With LDA, we obtain for GeSi2Sn in P-4m2 ((001) in-plane biaxial strain of -2%) (remark: without LO-TO splitting) a top zone-centre optical mode of 393 1/cm.
Calculations on N4Nb3Ta in Cmmm with PET-MAD-S 1.6 (machine-learned potential) (remark: without LO-TO splitting) yield a top zone-centre optical mode of 514 1/cm.
With LDA, we obtain for S8SnTiZr2 in P2/m (remark: without LO-TO splitting) a top zone-centre optical mode of 363 1/cm.
With PBE, we obtain for ZrTiSiGe in Pmmm (remark: without LO-TO splitting) a top zone-centre optical mode of 354 1/cm.
Calculations on a two-dimensional crystal of MoSSe (ε = +3.6% along the shortest lattice translation, zero transverse strain) with GFN1-xTB (tight binding) (remark: without LO-TO splitting) yield a top zone-centre optical mode of 368 1/cm.
Calculations on K2PPb2Sb in P3m1 with PBE (remark: without LO-TO splitting) yield a top zone-centre optical mode of 225 1/cm.
Calculations on GeN2Zn in R3m (+2.25% [11-20]/[1-100] shear strain) with SevenNet-l3i5 (machine-learned potential) (remark: without LO-TO splitting) yield a top zone-centre optical mode of 755 1/cm. In experiments on unstrained GeN2Zn (Pna21), the highest zone-centre phonon is 785.9 cm⁻¹ (single crystal, polarized micro-Raman).
With GFN1-xTB (tight binding), we obtain for a sheet of ZrTiSe4 (+1.6% biaxial strain in its plane) (remark: without LO-TO splitting) a top zone-centre optical mode of 229 1/cm.
Calculations on Mg3CdO4 in Pm-3m (+1% biaxial strain in the (110) plane) with PBEsol (remark: without LO-TO splitting) yield a top zone-centre optical mode of 563 1/cm.
With MACE-MPA-0 (machine-learned potential), we obtain for TaNb3P4 in Pmmm (remark: without LO-TO splitting) a top zone-centre optical mode of 335 1/cm.
With MACE-MPA-0 (machine-learned potential), we obtain for Ba2AsTaO6 in Pmm2 (remark: without LO-TO splitting) a top zone-centre optical mode of 681 1/cm.
With PBEsol, we obtain for CuNaS in P4/nmm (remark: without LO-TO splitting) a top zone-centre optical mode of 269 1/cm.
Calculations on GeHfO4 in I-4m2 with LDA (remark: without LO-TO splitting) yield a top zone-centre optical mode of 761 1/cm.
Calculations on GaInP2 in P3m1 ((0001) in-plane biaxial strain of +2.4%) with r2SCAN (remark: without LO-TO splitting) yield a top zone-centre optical mode of 350 1/cm. As measured, unstrained GaInP2 (alloy, F-43m) has a highest zone-centre phonon of 372 cm⁻¹ (infrared transmission).
With PBEsol, we obtain for pyrite-type RuS2 in Pa-3 (remark: without LO-TO splitting) a top zone-centre optical mode of 439 1/cm.
Calculations on rocksalt InN ((001) in-plane biaxial strain of +0.8%) with MACE-MPA-0 (machine-learned potential) (remark: without LO-TO splitting) yield a top zone-centre optical mode of 242 1/cm. Measurements on InN (F-43m) find a highest zone-centre phonon of 457 cm⁻¹ (film, Raman scattering).
With MACE-MPA-0 (machine-learned potential), we obtain for BaPbS6Zr2 in P4/mmm (remark: without LO-TO splitting) a top zone-centre optical mode of 392 1/cm.
With PET-OMat-S (machine-learned potential), we obtain for Al4BInN6 in P3m1 (remark: without LO-TO splitting) a top zone-centre optical mode of 1124 1/cm.
With rigid-ion Morse (force field), we obtain for CaO6SrZr2 in I-42m (remark: without LO-TO splitting) a top zone-centre optical mode of 950 1/cm.
Calculations on alpha-quartz SiO2 in P3121 (+1.5% biaxial strain in the (0001) plane) with non-SCC DFTB (tight binding) (remark: without LO-TO splitting) yield a top zone-centre optical mode of 1185 1/cm. When unstrained SiO2 (P3221) is measured, the highest zone-centre phonon is 1157 cm⁻¹ (1.5 K, infrared reflectivity fit).
With r2SCAN+rVV10, we obtain for SnPtS3Se in P3m1 (remark: without LO-TO splitting) a top zone-centre optical mode of 343 1/cm.
Calculations on YIr5 in P6/mmm with r2SCAN (remark: without LO-TO splitting) yield a top zone-centre optical mode of 214 1/cm.
With PBE, we obtain for Al2Nb in I4/mmm (remark: without LO-TO splitting) a top zone-centre optical mode of 320 1/cm.
With PBE, we obtain for CsCl-type AlRu (-1% uniaxial strain parallel to [111]) (remark: without LO-TO splitting) a top zone-centre optical mode of 324 1/cm.